Calculated properties

With DFT (PBEsol), we obtain for ordered Zr0.25Hf0.75Si2 (Cm, No. 8) a formation enthalpy of -0.69 eV/atom. In the lab, Fe2DyBaO5 (Pmma) shows a volume of 12.99 Å³/atom (diffraction). Calculations on Fe2DyBaO5 (Pmma, No. 51) with PBE+U yield a V/N of 13.4 A^3/atom. Calculations on Ga5AlP6 (Cm) (+1% biaxial strain in the (001) plane) with PET-OMAD-S+D3(BJ) (machine-learned potential) yield an E(ε) − E(0) of 2.222 meV atom⁻¹ and an average of the two in-plane principal stresses (tension taken as positive) of 1.789 GPa. With DFT (PBEsol), we obtain for GeSi2O6 (C2, No. 5) (+1% biaxial strain in the (001) plane, other dimensions held) (remark: doubtful) a reciprocal of the direction-averaged inverse hole effective mass of 3.323 m0. Calculations on ordered Nb0.25Ta0.75Co2 (P3m1, No. 156) with MACE-MPA-0 (machine-learned potential) (remark: without LO-TO splitting) yield a maximum zone-center phonon frequency (no LO-TO splitting) of 311 cm⁻¹. Calculations on tetragonal WSi2 (I4/mmm) with r2SCAN meta-GGA yield an electronic density of states near the Fermi level (within about 0.2 eV) of 0.072 states/eV per atom. Calculations on Si3Ge2Sn (P3m1, No. 156) (-2% uniaxial strain along [1-100]) with DFT (PBE) yield a unit-cell parameter a of 4.005 angstrom, a c-axis length of 10.04 angstrom, a mass density of 4.092 g/cc, an average nearest-neighbor distance of 2.442 angstrom, a minimum first-shell coordination distance d_min of Ge of 2.401 angstrom and a maximum first-shell Ge–neighbour separation r_max of 2.570 angstrom. Calculations on InAlPSb (Pmm2) (+2.4% uniaxial strain along [001]) with r2SCAN meta-GGA yield a V/N of 27.5 A^3/atom. Calculations on Ni3Zr3Sb4 (I-43d, No. 220) (at 5 GPa) with PET-OMAD-S (machine-learned potential) yield a frequency of the lowest Γ-point optical mode (negative values denote imaginary frequencies) of 82.36 cm⁻¹. With MACE-MPA-0+D3(BJ) (machine-learned potential), we obtain for WSe3 (P-42_1m, No. 113) (+1.6% biaxial strain in the (001) plane) (remark: doubtful: it relaxed to a cell whose proportions differ from the given one's by over 8%) an E(ε) − E(0) of 1.480 meV atom⁻¹ and an average of the two in-plane principal stresses (tension taken as positive) of 0.473 GPa. Calculations on WTi (Cmmm, No. 65) (-3% biaxial strain in the (001) plane, other dimensions held) with EAM (force field) yield a frequency of the lowest Γ-point optical mode (negative values denote imaginary frequencies) of 108.2 cm⁻¹. Calculations on AlGaO3 (R3c, No. 161) with DFT (PBEsol) yield a unit-cell parameter a of 4.890 angstrom, a c-axis length of 13.20 angstrom, a mass density of 5.273 g/cc, an average nearest-neighbor distance of 1.885 angstrom, a minimum first-shell coordination distance d_min of O of 1.878 angstrom and a maximum first-shell O–neighbour separation r_max of 2.095 angstrom.